Computed values

Crystal  Space group  System  Theory  Remark  top zone-centre optical mode [cm⁻¹]  measured
La3Zn2  I4/mmm, #139  -  PBEsol  without LO-TO splitting  124  -
CoPt3O6  Cmmm  at 8 GPa  PBEsol  not the ground state; without LO-TO splitting  760  -
Cd4Se3Te  R-3m, #166  -  PBEsol  without LO-TO splitting  158  -
Be2SSe  I-42d, #122  at p = 10 GPa  r2SCAN  without LO-TO splitting  695  -
delafossite copper indium oxide  -  -  PBEsol  without LO-TO splitting  656  highest zone-centre phonon = 678 cm⁻¹ (3-layer polytype, powder, Raman)
In2Al3As3P2  R3m  -  r2SCAN  without LO-TO splitting  450  -
Ni8Sn  I4/mmm, #139  under biaxial strain of +3% in the (001) plane  SevenNet-l3i5 (machine-learned potential)  without LO-TO splitting  242  -
Al3N4Sc  Amm2, #38  under biaxial strain of -1% in the (010) plane  PBEsol  without LO-TO splitting  726  -
BaCdO8W2  I-4m2, #119  -  HSE06  without LO-TO splitting  1015  -
In3NaP2Te2  P-4m2, #115  under biaxial strain of -1% in the (001) plane  r2SCAN  without LO-TO splitting  315  -
K2TeSe3  Cc  on the lattice of K2TeS3  PBEsol  without LO-TO splitting  222  -
TeZr2  P63/mmc, #194  in the unit cell of Zr2Se  HSE06  without LO-TO splitting  296  -
Br3INb2O2  P1, #1  uniaxial [010] strain of +1%  rVV10  without LO-TO splitting  426  -
O7Si2SnZr  C2, #5  in the unit cell of SnZrGe2O7  MACE-MPA-0 (machine-learned potential)  without LO-TO splitting  913  -
AgBi3S6  P-1, #2  -  LDA  without LO-TO splitting  349  -
NiPt7  Fm-3m, #225  under biaxial strain of +1% in the (001) plane  r2SCAN  doubtful: the differences between the cells may be largely numerical noise or rounding; without LO-TO splitting  201  -